Computed values

Within r2SCAN+D4, the neutral point defect V_P in InP (indium phosphide) (32-atom cell) is found to have a computed widest DOS gap near the Fermi level E_F of 1.046 eV and a computed energy gap between occupied and unoccupied states of 0.000 eV. In experiments on undoped InP (zincblende, F-43m), the band gap is 1.29 eV (300 K).
Within PBEsol, the neutral point defect V_Na in O3-NaRhO2 (28-atom cell) is found to have a computed widest DOS gap near the Fermi level E_F of 1.207 eV and a computed energy gap between occupied and unoccupied states of 0.000 eV. As measured, undoped NaRhO2 (R-3m) has a band gap of 1.8 eV (298 K, UV-vis diffuse reflectance).
Within HSE06@PBE, WMo3S3Te5 (Cm) is found to have a computed widest DOS gap near the Fermi level E_F of 0.911 eV and a computed energy gap between occupied and unoccupied states of 0.911 eV.
ordered Hf0.75Zr0.25O2 (Amm2, orthorhombic) was studied in PW91, where its computed widest DOS gap near the Fermi level E_F equals 4.406 eV and its computed energy gap between occupied and unoccupied states equals 4.406 eV.
Within rSCAN, wolframite-type nickel tungstate is found to have a computed widest DOS gap near the Fermi level E_F of 1.519 eV and a computed energy gap between occupied and unoccupied states of 1.519 eV. Experiment gives it an optical gap of 3.0 eV (from a Tauc plot that assumes an indirect gap, at room temperature, by optical absorption, on a platelet of compacted powder).
Within LAK, GaAl2Sb3 (P3m1) is found to have a computed widest DOS gap near the Fermi level E_F of 1.099 eV and a computed energy gap between occupied and unoccupied states of 1.099 eV.
Within RPBE, the point defect Au_Cd in ZnCdGe2P4 (I-4, tetragonal) (1 in 4) is found to have a computed widest DOS gap near the Fermi level E_F of 1.053 eV and a computed energy gap between occupied and unoccupied states of 0.000 eV.
ordered W0.75Mo0.25Se2 (P-6m2, hexagonal) was studied in PBE0, where its computed widest DOS gap near the Fermi level E_F equals 2.003 eV and its computed energy gap between occupied and unoccupied states equals 2.003 eV.
The point defect K_Sr in SrSe (strontium selenide) (I4/mmm, tetragonal) (under +3% of biaxial strain in the (001) plane, 1 in 16) was studied in r2SCAN, where its computed widest DOS gap near the Fermi level E_F equals 2.720 eV and its computed energy gap between occupied and unoccupied states equals 0.000 eV. Measurements on undoped SrSe (NaCl type, Fm-3m) find a band gap of 3.81 eV (single crystal, 2 K, indirect, X conduction band to Gamma valence band).
Within r2SCAN, Li3AsO4 (Pmn21) is found to have a computed widest DOS gap near the Fermi level E_F of 5.238 eV and a computed energy gap between occupied and unoccupied states of 5.238 eV.
Within PBEsol, the neutral point defect Mg_Zn in MgCdZnO3 (Cm, monoclinic) (under +1% of biaxial strain in the (11-20) plane, 24-atom cell) is found to have a computed widest DOS gap near the Fermi level E_F of 1.086 eV and a computed energy gap between occupied and unoccupied states of 1.086 eV.
Al5B2P7 (Cm, monoclinic) was studied in HSE06@PBE, where its computed widest DOS gap near the Fermi level E_F equals 1.697 eV and its computed energy gap between occupied and unoccupied states equals 1.697 eV.
Within HSE06@PBE, ordered Ga0.75Al0.25N (P3m1, trigonal) is found to have a computed widest DOS gap near the Fermi level E_F of 3.685 eV and a computed energy gap between occupied and unoccupied states of 3.685 eV. As measured, Ga0.75Al0.25N (alloy, P63mc) has a band gap of 3.95 eV (film, 106 nm, 300 K, spectroscopic ellipsometry).
Within PBEsol0, the point defect In_Si in GeSi2N4 (I-42d, tetragonal) (25% In) is found to have a computed widest DOS gap near the Fermi level E_F of 2.547 eV, a computed energy gap between occupied and unoccupied states of 0.000 eV, a total magnetic moment per cell of 1 μB and a maximum local spin moment of 0.189 μB.
Within LDA, the point defect Bi_Si in YScSi2O7 (C2, monoclinic) (1 in 6) is found to have a computed widest DOS gap near the Fermi level E_F of 2.848 eV and a computed energy gap between occupied and unoccupied states of 0.322 eV.
The neutral point defect V_O (4-fold site) in ordered Sn0.5Si0.5O2 (Cmmm, orthorhombic) (24-atom cell) was studied in HSE06@PBE, where its computed widest DOS gap near the Fermi level E_F equals 3.477 eV and its computed energy gap between occupied and unoccupied states equals 3.477 eV.
The neutral point defect V_I in Li4NI (R-3m, rhombohedral) (24-atom cell) was studied in HSE03 (remark: doubtful: the moment doesn't fit the electron count, so bands are partly filled on this k-mesh), where its computed widest DOS gap near the Fermi level E_F equals 0.469 eV, its computed energy gap between occupied and unoccupied states equals 0.000 eV, its total magnetic moment per cell equals 0.502 μB and its maximum local spin moment equals 0.010 μB.
Within HSE06, hexagonal lanthanum oxide (under +2% of biaxial strain in the (0001) plane) is found to have a computed widest DOS gap near the Fermi level E_F of 5.087 eV and a computed energy gap between occupied and unoccupied states of 5.087 eV. In the lab, unstrained La2O3 (P-3m1) shows a band gap of 6.0 eV (approximate).
Within HSE06, the point defect Se_Br (site 2 of 2) in Li3Cl2Br (P3m1, trigonal) (1 in 8) is found to have a computed widest DOS gap near the Fermi level E_F of 4.133 eV, a computed energy gap between occupied and unoccupied states of 0.000 eV, a total magnetic moment per cell of 1 μB and a maximum local spin moment of 0.519 μB.
HfNb17N18 (Imm2, orthorhombic) was studied in SCAN, where its computed widest DOS gap near the Fermi level E_F equals 0.511 eV and its computed energy gap between occupied and unoccupied states equals 0.000 eV.
Within HSE06@PBE, the neutral point defect V_Te (next to 1 Cd and 3 Zn) in ordered Cd0.5Zn0.5Te (P3m1, trigonal) (36-atom cell) is found to have a computed widest DOS gap near the Fermi level E_F of 1.915 eV and a computed energy gap between occupied and unoccupied states of 1.915 eV.
The neutral point defect Si_Ge (6-fold site) in SnGe4SiN8 (C2/m, monoclinic) (28-atom cell) was studied in mBJ, where its computed widest DOS gap near the Fermi level E_F equals 2.560 eV and its computed energy gap between occupied and unoccupied states equals 2.560 eV.
The point defect Ca_Lu in YLuO3 (P-3m1, trigonal) (1 in 6) was studied in revPBE, where its computed widest DOS gap near the Fermi level E_F equals 4.325 eV and its computed energy gap between occupied and unoccupied states equals 0.000 eV.
The point defect Bi_Hg (site 1 of 3) in ordered Hg0.5Zn0.5Te (P3m1, trigonal) (11.1% Bi) was studied in PBE, where its computed widest DOS gap near the Fermi level E_F equals 0.201 eV and its computed energy gap between occupied and unoccupied states equals 0.000 eV.
Within PBE, ordered W0.5Mo0.5O3 (Cmm2, orthorhombic) is found to have a computed widest DOS gap near the Fermi level E_F of 1.065 eV and a computed energy gap between occupied and unoccupied states of 1.065 eV.
The point defect Al_Ga in Sc2GaN3 (P-3m1, trigonal) (1 in 4) was studied in HSE06, where its computed widest DOS gap near the Fermi level E_F equals 1.765 eV and its computed energy gap between occupied and unoccupied states equals 1.765 eV.
Within HSE06, Si substituting for Ga in InGaS2 (P63mc) (under +1.5% of biaxial strain in the (0001) plane, 12.5% Si) is found to have a computed widest DOS gap near the Fermi level E_F of 1.086 eV and a computed energy gap between occupied and unoccupied states of 0.000 eV.
Within HSE06, HfSiO4 (hafnium silicate) (P21, monoclinic) is found to have a computed widest DOS gap near the Fermi level E_F of 6.298 eV and a computed energy gap between occupied and unoccupied states of 6.298 eV. In the lab, HfSiO4 (amorphous) shows a band gap of 6.0 eV.
The neutral point defect N_i in ordered In0.5Al0.5N (P3m1, trigonal) (36-atom cell) was studied in PBEsol, where its computed widest DOS gap near the Fermi level E_F equals 0.432 eV and its computed energy gap between occupied and unoccupied states equals 0.432 eV. In experiments on In0.5Al0.5N (alloy, wurtzite, P63mc), the optical gap is 2.56 eV (film, sputtered on sapphire, degenerate n-type 10^20-10^21 cm-3, Burstein-Moss shifted).
YAlO3 (R32) was studied in HSE06@PBE, where its computed widest DOS gap near the Fermi level E_F equals 5.986 eV and its computed energy gap between occupied and unoccupied states equals 5.986 eV.
Within HSE03, KSrCO3F (Amm2, orthorhombic) (under +2% of biaxial strain in the (11-20) plane) is found to have a computed widest DOS gap near the Fermi level E_F of 5.414 eV and a computed energy gap between occupied and unoccupied states of 5.414 eV. Experimentally, unstrained KSrCO3F (P-6m2) has an optical gap of 6.36 eV (single crystal, UV transmission cut-off wavelength).
Within HSE06, the point defect S_Se in ordered HgTe0.75Se0.25 (P-43m, cubic) (1 in 4) is found to have a computed widest DOS gap near the Fermi level E_F of 0.210 eV and a computed energy gap between occupied and unoccupied states of 0.210 eV.